First-principles data

At the r2SCAN level, GaV<sub>6</sub>Si in Pm-3 shows a magnetic moment of 0.29 μB per atom. According to HSE06, chalcopyrite BeGeAs<sub>2</sub> has a calculated band gap of 1.22 eV. At the r2SCAN level, SrRh4Sb12 in Im-3 shows a density of 7.84 g/cm³, an energy above competing phases of 38 meV/atom, a cohesive energy of 3.68 eV/atom and a states at Fermi level of 0.49 per eV per atom. At the a hydrogen-like model (on r2SCAN's band mass) level, Ge substituting for P (GeP) in Cu<sub>3</sub>PSe<sub>2</sub>S<sub>2</sub> in Pmn2<sub>1</sub> (remark: a hydrogen-like estimate) shows a defect's acceptor level, above the valence-band top of 0.06 eV and a defect's deepest level, from the nearer band edge of 0.06 eV. At the r2SCAN+rVV10 level, BaZnC<sub>2</sub>N<sub>4</sub> in Pbca shows a formation energy of -0.61 eV per atom. According to HSE06, AgInGeSe4 in I-4 has a volume of 26.9 Å³ per atom. At the PBEsol level, Ba2IrO4 in I4/mmm shows a density of 8.42 g/cm³, an energy above competing phases of 14 meV/atom and a states at Fermi level of 0.52 per eV per atom. According to r2SCAN+U, the (001) surface of Ca6MoO8 in Fm-3m has an adsorption energy of NH3 on a metal or metalloid ion of -0.70 eV. According to r2SCAN, TaGe in Pnma has a formation energy of -0.12 eV per atom. According to r2SCAN, the (210) facet of Zn<sub>3</sub>HgSe<sub>4</sub> in Pmn2<sub>1</sub> has a surface energy of 0.31 J/m². According to r2SCAN, the (121) facet of Cu<sub>4</sub>Ge in I4/m (remark: on (121), next to Cu) has a barrier to splitting gaseous H2 in r2SCAN of 0.428 eV, an energy of H2's fragments side by side in r2SCAN of -0.72 eV and a transition-state energy for splitting H2 in r2SCAN of 0.43 eV. When TaB (Cmcm) is measured, the density is 14.29 g/cm³ (CrB type, X-ray). At the r2SCAN+rVV10 level, CrB-type TaB shows a density of 14.26 g/cm³, an energy above competing phases of -70 meV/atom, a cohesive energy of 8.22 eV/atom and a states at Fermi level of 0.20 per eV per atom. At the r2SCAN+rVV10 level, a neutral Ag vacancy (VAg) in wurtzite-stannite SnHgAg<sub>2</sub>S<sub>4</sub> shows a change of the net moment by a vacancy of 0.00 μB. At the PBEsol level, MoTa<sub>4</sub>C<sub>4</sub> in I4/m shows a magnetic moment of 0.00 μB per atom. According to r2SCAN, antiperovskite InY<sub>3</sub>C has a bulk modulus of 83 GPa. When NbNa3O4 (C2/m) is measured, the volume is 12.25 Å³/atom (300 K, diffraction). At the r2SCAN+U+rVV10 level, NbNa<sub>3</sub>O<sub>4</sub> in Pmn2<sub>1</sub> (spin-paired calculation) shows a volume of 14.4 Å³ per atom. At the r2SCAN+rVV10 level, the (112) facet of Ga<sub>3</sub>Sc<sub>5</sub> in I4/mcm shows a surface energy of 1.50 J/m². In the lab, AgInTe2 (I-42d) shows a cohesive energy of 2.68 eV per atom (heat of atomization). In the lab, AgInTe2 (chalcopyrite, I-42d) shows a density of 6.12 g/cm³ (X-ray). According to r2SCAN+rVV10, AgInTe2 in I-42d (no spin) has a density of 5.93 g/cm³ and a cohesive energy of 3.03 eV/atom. As measured, PbBi2Te4 (R-3m) has a density of 7.92 g/cm³ (trigonal). At the r2SCAN+rVV10 level, rucklidgeite (PbBi2Te4) in R-3m shows a density of 7.78 g/cm³, an energy above competing phases of -2 meV/atom and a cohesive energy of 2.94 eV/atom. At the HSE06 level, PtZnLa<sub>2</sub>O<sub>6</sub> in P2<sub>1</sub>/c shows a magnetic moment of 0.00 μB per atom. According to r2SCAN, WC-type NbN in P-6m2 has an elongation of the equilibrium shape of 1.12, a flatness of the equilibrium shape of 1, a mean surface energy of the equilibrium shape of 3.03 J/m², a formation energy of a 5 nm particle of -1.079 eV per atom and a sphericity of the equilibrium shape of 0.98. According to r2SCAN, the (100) facet of TiScN<sub>2</sub> in I4<sub>1</sub>/amd has a surface energy of 1.40 J/m². According to r2SCAN+D3, TeS<sub>2</sub> in R-3m has an exfoliation energy of 19.2 meV/Å². According to r2SCAN, Tb<sub>3</sub>PSe<sub>2</sub> in Immm has a formation energy of -2.07 eV per atom.